Simulation summary

wurtzite CdTe, at 4 GPa
functional: r²SCAN
computed bandgap energy: 1.47 eV
measured: CdTe (P63mc): band gap 1.47 eV (film, UV-Vis absorption)

rhombohedral SrBi₂Ga₂O₇ (space group R32), on the lattice of SrBi2Al2O7
functional: r²SCAN
computed bandgap energy: 3.60 eV

cubic NaLiO (space group F4̄3m)
functional: HSE06
computed bandgap energy: 4.64 eV

tetragonal Ge₂N₂O (space group I4/mmm)
functional: HSE06
remark: doubtful
computed bandgap energy: 0.55 eV

tetragonal Y₂Sb (space group P4/nmm)
functional: HSE06
computed bandgap energy: 0.00 eV

hexagonal Ta₃CN₂ (space group P6̄2m)
functional: HSE06
computed bandgap energy: 0.00 eV

tetragonal OsGaIn (space group I4mm)
functional: HSE03
computed bandgap energy: 0.00 eV

chalcopyrite CuAlS2 (space group I-42d)
functional: HSE06
computed bandgap energy: 3.15 eV
measured: band gap 3.6 eV (chalcopyrite)